Simulation summary

YIn2N3 [Immm]; DFT-PBE (remark: doubtful: the gap is so narrow that the bands may be inverted); harmonic average of the effective mass of holes over crystal directions 0.463 m₀
cubic Tl2MgZnH6 [Fm-3m], +2.4% isotropic strain within the (110) plane; DFT-PBEsol (remark: doubtful); harmonic average of the effective mass of holes over crystal directions 0.489 m₀
rhombohedral tungsten disulfide, +1% strain applied along the [0001] axis; GFN1-xTB (tight binding); harmonic average of the effective mass of holes over crystal directions 0.642 m₀; strain energy Es 0.376 meV atom⁻¹; uniaxial stress σ (positive in tension) 0.676 GPa [observed: WS2 (single layer, P63/mmc): hole mass = 0.4 m_e (monolayer, film, 110 K, ARPES)]
rhombohedral HgZnSn2O6 [R3]; optB88-vdW (remark: doubtful); harmonic average of the effective mass of holes over crystal directions 2.692 m₀
monoclinic InGa3P3As [Cm], -2% isotropic strain within the (001) plane; DFT (LDA); harmonic average of the effective mass of holes over crystal directions 0.142 m₀
monoclinic Sn3S4Se2 [Cm]; r2SCAN+D3(BJ); harmonic average of the effective mass of holes over crystal directions 0.738 m₀
rhombohedral BaB2ZrO6 [R-3]; DFT-PBEsol; harmonic average of the effective mass of holes over crystal directions 3.055 m₀
cubic perovskite calcium zirconate; DFT-PBEsol (remark: doubtful); harmonic average of the effective mass of holes over crystal directions 1.264 m₀
chalcopyrite magnesium germanium phosphide, in the MgSiP2 lattice; GLLB-SC; harmonic average of the effective mass of holes over crystal directions 0.330 m₀
Si3P4 [P31c]; DFT-PBEsol; harmonic average of the effective mass of holes over crystal directions 1.413 m₀; G_Hill 34.11 GPa; Young's modulus (Voigt–Reuss–Hill average) 87.05 GPa; elastic tensor component C11 116.3 GPa; elastic tensor component C12 44.91 GPa
2H-WSSe [P63mc], +2% biaxial strain in the (0001) plane, other dimensions held; DFT (LDA); harmonic average of the effective mass of holes over crystal directions 0.548 m₀
trigonal SnSi5C6 [P3m1], 3 GPa; DFT-PBEsol; harmonic average of the effective mass of holes over crystal directions 0.614 m₀